Simulation summary

Q: What does DFT (r2SCAN) give for the Zr$_{2}$CrAl$_{3}$(11$\bar{2}$3) surface (R$\bar{3}$m)?
A: The surface energy is 1.79 J m-2.

Task: estimate the DFT (r2SCAN) result for MnZnSb (P2$_{1}$/m).
Answer: largest atom-resolved magnetic moment 3.66 μ_B, J$_{s}$ 0.00 T, magnitude of the spin polarization at the Fermi level 0.00 % and magnetic energy difference ΔE = E$_{other}$ − E$_{FM}$ (lowest-energy other order) -20 meV per magnetic atom

Q: What does r2SCANh give for Cd4Te3S (Pmm2)?
A: The net magnetization is 0.00 Bohr magnetons per atom.

Task: estimate the r2SCAN+rVV10 result for Mg$_{2}$CdTe$_{3}$ (Pnnm).
Answer: heat of formation -0.82 eV/atom

Q: What does DFT (r2SCAN) give for NaIr$_{5}$Zn$_{2}$Al$_{2}$As (P4/nmm)?
A: The bulk modulus B$_{0}$ is 123 GPa.

Q: What does a learned potential, on a structure that the potential relaxed and DFT didn't give for LiZr$_{2}$Pd$_{2}$ (I4/mmm)?
A: The equilibrium volume V$_{0}$ from ML force field relaxation only (no DFT relaxation) is 17.18 A^3/atom, the MLIP formation energy (MLIP-relaxed structure, no DFT relaxation) is -0.546 eV/atom and the MLIP energy above competing phases (MLIP-relaxed structure, no DFT relaxation) is 4 meV per atom.

Task: estimate the DFT (r2SCAN) result for the ZnThN$_{2}$(101) surface (Pnma) (remark: on (101), C next to Th, H to N).
Answer: r2SCAN final-state (FS) energy of CH$_{4}$ split into neighbouring adsorbates 0.23 eV

Task: estimate the r2SCAN+rVV10 result for Li$_{8}$ThTe$_{6}$ (R$\bar{3}$).
Answer: average surface energy of the equilibrium crystal shape 0.41 J m-2, fraction of the Wulff shape covered by the predominant {hkl} family 49 %, flatness of the minimum-surface-energy crystal shape 1.15, elongation of the Wulff polyhedron 1, particle sphericity from the Wulff construction 0.91 and formation energy of a 5 nm nanoparticle -1.128 eV/atom

Q: What does DFT (r2SCAN) give for the (10-3) surface of ZnGaAl2SiN5 (P21)?
A: The surface energy is 2.04 J m-2.

Task: estimate the DFT (r2SCAN) result for the GdVO$_{4}$(100) surface (I4$_{1}$/amd).
Answer: ionization potential (IP) 7.52 eV

Task: estimate the DFT (r2SCAN) result for CoPdPt$_{2}$ (P4/mmm).
Answer: shear elastic modulus 91 GPa and tensile modulus 240 GPa

Task: estimate the r2SCAN+rVV10 result for the BaAg$_{2}$GeS$_{4}$(0001) surface (P3$_{1}$21).
Answer: surface energy 0.59 J m-2

Q: What does hybrid DFT (HSE06) give for ordered In$_{0.25}$Ga$_{0.75}$N (Cm)?
A: The heat of formation is -0.35 eV/atom.

Task: estimate the r2SCAN+rVV10 result for Li$_{32}$Te$_{15}$ (Im$\bar{3}$m) (spin polarization neglected).
Answer: atomic volume 22.9 A^3/atom

Q: What does DD-RSH-CAM give for wurtzite SiC?
A: The theoretical bandgap difference (lowest direct − fundamental, DD-RSH-CAM) is 1.85 eV.

Q: What does DFT (r2SCAN) give for Lu$_{2}$Hf$_{3}$ (Cmcm)?
A: The 300 K resistivity of 8-nm-wide square nanowires calculated with the r²SCAN functional is 100.4 micro-ohm cm.

Q: What does r2SCAN+rVV10 give for the InNHBr(010) surface (Pmn2$_{1}$)?
A: The semilocal ionization energy is 6.77 eV and the E$_{vac}$ − E$_{CBM}$ (semilocal DFT) is 4.78 eV.

Q: What does DFT (r2SCAN) give for Fe$_{2}$VGa (Fm$\bar{3}$m)?
A: The heat of formation is -0.16 eV/atom.

Q: What does DFT (r2SCAN) give for the Ru$_{3}$OsGeSi$_{3}$(410) surface (P2$_{1}$) (remark: may be polar)?
A: The surface energy is 2.22 J m-2.

Q: What does r2SCAN+rVV10 give for Ta$_{2}$NiS$_{6}$ (Cc)?
A: The heat of formation is -0.96 eV/atom.

Q: What does DFT (r2SCAN) give for the LaY$_{7}$N$_{8}$(100) surface (Fm$\bar{3}$m)?
A: The surface energy is 1.00 J m-2.

In experiments on Nb2O5 (C2/m), the volume is 14.64 Å³/atom (diffraction). In experiments on Nb2O5 (phase not stated), the formation enthalpy is -1940 kJ/mol, or -2.87 eV/atom (298 K).
Q: What does DFT (LDA) give for Nb$_{2}$O$_{5}$ (C2/m) (compare: structure)?
A: The V$_{LDA}$ is 12.76 A^3/atom and the E$_{f}$ (LDA) is -2.930 eV/atom.

Q: What does DFT (r2SCAN) give for the (100) surface of Bi8In3IrTa3SbO28 (P1) (remark: may be polar)?
A: The surface energy is 0.95 J m-2.

Q: What does DFT (r2SCAN) give for the Ti$_{13}$Sn$_{8}$N$_{7}$(0001) surface (R$\bar{3}$m)?
A: The surface energy is 0.32 J m-2.